rock-salt YN in Fm-3m, +0.75% uniaxial strain along [001]
functional: MS2
volume: 14.6 Å³/atom
observed: unstrained YN (Fm-3m): volume 14.50 Å³/atom (diffraction)

LaSnSbO6 in P-31c
functional: DFT-PBEsol
formation energy: -2.25 eV/atom

Ba2Ag4In3Ga in P-4m2, +1% uniaxial deformation along [110]
functional: DFT-r2SCAN
volume: 26.3 Å³/atom

Zr6GaN in R-3
functional: MACE-MPA-0 (machine-learned potential)
elastic constant C44: 31.58 GPa
Poisson's ratio (Hill average): 0.372
longitudinal speed of sound in a polycrystal: 4.735 km/s
transverse speed of sound in a polycrystal: 2.138 km/s
elastic Debye temperature: 266.4 K

TaNbWMo in F-43m, +2.25% uniaxial deformation along [001]
functional: HISS
volume: 16.7 Å³/atom

ZnAl2B6 in P6/mmm, P6/mmm order with 50% unlike pairs
functional: DFT-PBEsol
volume: 8.6 Å³/atom

SiGe in P-6m2, +0.75% biaxial strain in the (10-10) plane
functional: GW (G0W0 from r²SCAN)
calculated smallest direct gap: 1.398 eV

Co2InAg3Al4 in Amm2
functional: PBEsol+DMFT
largest lasting moment of a d shell in the paramagnet: 0.268 μB
largest instantaneous moment of a d shell: 1.319 μB
mass enhancement of the quasiparticles: 1.380

CrMnCu6 in P4/mmm
functional: GAM
remark: not the ground state
net magnetic moment: 1.07 μB/atom

Cd3Y3AgCuZn in P-6
functional: PET-OMat-S (machine-learned potential)
lowest optical phonon at the zone centre (negative if imaginary): 79.58 cm⁻¹

Mg2ZrPbO6 in R3, +3% biaxial strain in the (0001) plane
functional: DFT-PBEsol
volume: 12.2 Å³/atom

normal spinel Mg2TiO4
functional: PBE0
calculated smallest direct gap: 7.072 eV

LaInS2 in R-3m, biaxially strained by -3% in the (0001) plane
functional: PET-OMat-S (machine-learned potential)
volume: 28.2 Å³/atom

In4GaPAs4 in Imm2
functional: DFT-HSE06
calculated band gap: 0.58 eV

Sc8Ru6CoRh in Cmmm, +4.5% uniaxial strain along [010]
functional: DFT-r2SCAN
longest distance from Ru to its first shell of neighbours: 2.795 Å
mean transverse strain: -1.123 %

Ni2AuSn4 in R-3m, at 16 GPa
functional: BLYP
calculated band gap: 0.00 eV

Ba2PtPdGe4 in Amm2
functional: DFT-r2SCAN
density: 7.661 g/cm³
mean distance to the nearest neighbour: 2.767 Å
lattice constant a: 7.092 Å
lattice constant b: 4.230 Å
lattice constant c: 12.53 Å
mean distance from the Ge site to its 8 nearest neighbours: 2.904 Å

Mg2Hg3S4Se in I-4m2
functional: PET-OMat-S (machine-learned potential)
shear modulus (Hill average): 16.76 GPa
Young's modulus (Hill average): 45.13 GPa
elastic constant C11: 77.53 GPa
elastic constant C12: 27.94 GPa
elastic constant C13: 42.69 GPa
elastic constant C33: 59.36 GPa

Sr3V2O8 in R-3m, +1.5% uniaxial strain along [1-100]
functional: DFT-HSE06
calculated smallest direct gap: 5.418 eV
observed: unstrained Sr3V2O8 (rhombohedral, R-3m): optical gap 3.85 eV (fundamental absorption boundary, optical absorption)

CsBiTe2 in R3m
functional: DFT-PBEsol
elastic constant C33: 48.64 GPa
elastic constant C44: 16.89 GPa
Poisson's ratio (Hill average): 0.281
longitudinal speed of sound in a polycrystal: 2.689 km/s
transverse speed of sound in a polycrystal: 1.483 km/s
elastic Debye temperature: 144.3 K

Zr2CoAu3 in P4mm
functional: MACE-MPA-0 (machine-learned potential)
shear modulus (Hill average): 43.12 GPa
Young's modulus (Hill average): 118.6 GPa
elastic constant C11: 173.8 GPa
elastic constant C12: 150.5 GPa
elastic constant C13: 132.7 GPa
elastic constant C33: 265.5 GPa

Fe4Pt in I4/m, up-up-down spin configuration
functional: DFT-PBEsol
largest spin moment on one atom: 2.540 μB
density of states within about 0.4 eV of the Fermi level: 1.434 states/eV per atom
spin polarisation near the Fermi level: 1.91 %

C11H17NO3 in P1, ε = +1.5% along [001], all other strain components zero
functional: rVV10
energy relative to the unstrained cell: 0.080 meV/atom
uniaxial stress, positive in tension: 0.338 GPa

Cu2ZnTiSe4 in I-42m
functional: SevenNet-0 (machine-learned potential)
bulk modulus: 56 GPa

HfNb2Pd15Si3 in Cmmm, -0.8% uniaxial deformation along [010]
functional: DFT-r2SCAN
density of states within about 0.4 eV of the Fermi level: 0.586 states/eV per atom
energy relative to the unstrained cell: 0.632 meV/atom
uniaxial stress, positive in tension: -1.771 GPa

CsHfBr3 in P63/mmc, on the lattice of CsHfI3
functional: DFT (LDA)
density of states within about 0.2 eV of the Fermi level: 0.645 states/eV per atom

Sr4ZnO5 in I4/m
functional: DFT-PBEsol
remark: doubtful
hole mass (harmonic mean over directions): 1.455 m_e

NiAg5 in Cmmm
functional: DFT-PBEsol
elastic Debye temperature: 254.8 K

PbCd2ZnSe4 in Cm, biaxially strained by +1.6% in the (010) plane
functional: DFT-PBEsol
volume: 28.6 Å³/atom

alpha-NiMoO4, biaxially strained by +0.8% in the (100) plane
functional: DFT-HSE06
longest distance from Ni to its first shell of neighbours: 2.104 Å
strain normal to the (100) plane: -0.866 %

cristobalite-type PNO in I212121
functional: DFT (LDA)
bulk modulus: 53 GPa
observed: PNO (cristobalite-type, I-42d): bulk modulus 83 GPa (298 K, nonhydrostatic compression, Birch-Murnaghan fit spanning a subtle transition at 12-20 GPa, synchrotron X-ray diffraction)

Ti4Mn3Ru in Pmmm, biaxially strained by -0.8% in the (001) plane
functional: DFT-PBEsol
density of states within about 0.2 eV of the Fermi level: 0.924 states/eV per atom
spin polarisation near the Fermi level: -35.65 %
largest spin moment on one atom: 0.759 μB
energy relative to the unstrained cell: 1.699 meV/atom
mean in-plane stress, positive in tension: -2.383 GPa